Calculated properties

formula  symmetry  case  experimental value  theory  volume per atom [Å³ per atom]
Ti2Ta5  R-3m  uniaxial strain ε = +1% along [11-20]  -  PET-MAD-S 1.6 (machine-learned potential)  18
Ta6MoW4Cu  Imm2  -  -  HSE06  17
Sc5CuSe6S2  R3m  +1% (0001) biaxial strain  -  PBEsol  23
Hf2ZrCo  Cmc2_1  uniaxial strain ε = -0.8% along [100]  -  HISS  20
InGaMgO4  R3m  -1.6% (0001) biaxial strain  -  r2SCAN  11
KTP-type RbTiPO5  -  under 5 GPa pressure  RbTiPO5 (Pna21) at ambient pressure: volume = 14.00 Å³/atom (diffraction)  r2SCAN  13
UMo2  Cmcm  -  -  PBEsol  18
LaCoH6  R-3m  -  -  r2SCAN  8
W7Rh6  R-3m  -  -  PBEsol  15
NaBaCdSb  P4_2/mmc  -  -  PBEsol  31
MgCd3Hf4N8  C2  -  -  PBEsol  15
Kr  Im-3m  under 3 GPa pressure  -  rVV10  33
In2Sc3BN6  Pm  -  -  PBEsol  12
Pd7In  I4/mmm  uniaxial strain ε = -4.5% along [001]  -  MACE-MPA-0 (machine-learned potential)  16
NiCu6In  P-6m2  -  -  r2SCAN  13
ZrP2O6Cl2  P-3m1  -  -  r2SCAN+D3(BJ)  16
ZrTiSi2  Pmm2  at 6 GPa  -  r2SCAN  16
Rb2LaReN4  I-4  at 0.5 GPa  -  MS-B86bl  22
V5Si  Cmmm  +2% biaxial strain in the (001) plane  -  r2SCAN  13
Hf2Zr6ON  I4/mmm  -  -  PBEsol  18
Zr3Au2In  P4/mmm  uniaxial strain ε = -1% along [001]  -  PBEsol  20
YCu2AlGa  I4mm  -  -  vdW-DF2  19
Cs2CdTe2  Ibam  -  -  HSE06  47
PtNiCuAl  Pmmm  -  -  PBEsol  12